First-principles data

hybrid DFT (HSE06) gives Ni2AgAu (#10) (remark: doubtful: the cell isn't fully relaxed) an energy of formation of 0.0 eV per atom. DFT (r2SCAN) predicts that Hf4AuC2P (#187) has a volume of 16 Å³ per atom. SevenNet-l3i5 (machine-learned potential) predicts that Ti6ReMoNi4 (#139) has an energy of formation of -0.4 eV per atom. PBEsol+U predicts that Cs4RbCuO2Te (P4/mmm) has a volume of 35 Å³ per atom. DFT (r2SCAN) gives Ba2Mg3Al (#166) a resistivity at 300 K of 65 μΩ cm. HISS gives Li3SbS4 (lithium thioantimonate) (#215) (-0.5% biaxial strain in the (001) plane) a theoretical smallest direct gap of 2.954 eV. DFT (r2SCAN) predicts that In3Al2As3Bi2 (#160) has a density of 5.786 g/cm³, a mean distance to the nearest neighbour of 2.626 Å, a lattice constant a of 4.378 Å, a lattice constant c of 54.00 Å and a mean distance from the Bi site to its 4 nearest neighbours of 2.781 Å. r2SCAN+D3(BJ) gives NbSn3S8 (P-3m1) (at 1 GPa) a lowest optical phonon at the zone centre (negative if imaginary) of -69.53 cm⁻¹. DFT (LDA) predicts that GaAlNP (#156) (remark: doubtful: it includes the strain energy of another functional's geometry) has an energy of formation of -0.5 eV per atom. DFT (PBEsol) predicts that CsRbThSnS4 (P2/m) has a bulk modulus of 41 GPa. DFT (r2SCAN) gives Ag4Mg2InGa (#123) an energy of formation of -0.1 eV per atom. PET-MAD-S 1.6 (machine-learned potential) predicts that AgHg2GaSe2S2 (#8) (on the lattice of AgHg2InSe2S2) (remark: without LO-TO splitting) has a top optical phonon of 312 cm⁻¹. DFT (LDA) predicts that AuZnGe (#216) has a density of states within about 0.2 eV of the Fermi level of 0.295 states/eV per atom and a mean Fermi velocity of 10.34 10⁵ m/s. DFT (PBEsol) predicts that Ca2Cu2SiGe (#187) has a density of states within about 0.2 eV of the Fermi level of 0.804 states/eV per atom. SOGGA11 gives Zn3CdTe4 (#38) a highest zone-centre vibration of the computed cell of 196.3 cm⁻¹ and an energy of mixing from ZnTe and CdTe in the P42/mnm structure of 12.21 meV/atom. DFT (r2SCAN) predicts that Fe3PtPd2 (#65) has a density of states within about 0.2 eV of the Fermi level of 0.600 states/eV per atom, a spin polarisation near the Fermi level of -61.59 % and a largest spin moment on one atom of 3.289 μB. MACE-MPA-0 (machine-learned potential) gives La2AgCd3 (#187) (at 1.5 GPa) a lowest optical phonon at the zone centre (negative if imaginary) of 49.00 cm⁻¹. HSEsol predicts that In4GaAs5 (I-4) (on the lattice of In4GaP5) has a theoretical band gap of 1.1 eV. Measurements on In0.8Ga0.2As (alloy, zinc blende, F-43m) find a band gap of 0.55 eV (film, 77 K, photoluminescence). TM gives GaAl2PBi2 (#44) a volume of 27 Å³ per atom. DFT (r2SCAN) predicts that Al4Sb3As (#215) has an energy of formation of -0.3 eV per atom. DFT (PBEsol) predicts that ZnZr2Sn (#139) has an elastic constant C13 of 90.71 GPa, an elastic constant C33 of 159.3 GPa, an elastic constant C44 of 91.62 GPa, a Drude plasma energy (mean over directions) of 4.431 eV, a Drude plasma energy (in the basal plane) of 4.923 eV and a Drude plasma energy (along c) of 3.229 eV. r2SCAN+D4 predicts that Cd2Zn3S2Te3 (#160) (+2.4% biaxial strain in the (0001) plane) has a volume of 28 Å³ per atom. DFT (PBEsol) predicts that Ga7AsSb6 (#160) (remark: without LO-TO splitting) has a top optical phonon of 246 cm⁻¹. SevenNet-0 (machine-learned potential) gives Ca6MgCd3In2 (#107) (remark: without LO-TO splitting) a top optical phonon of 162 cm⁻¹.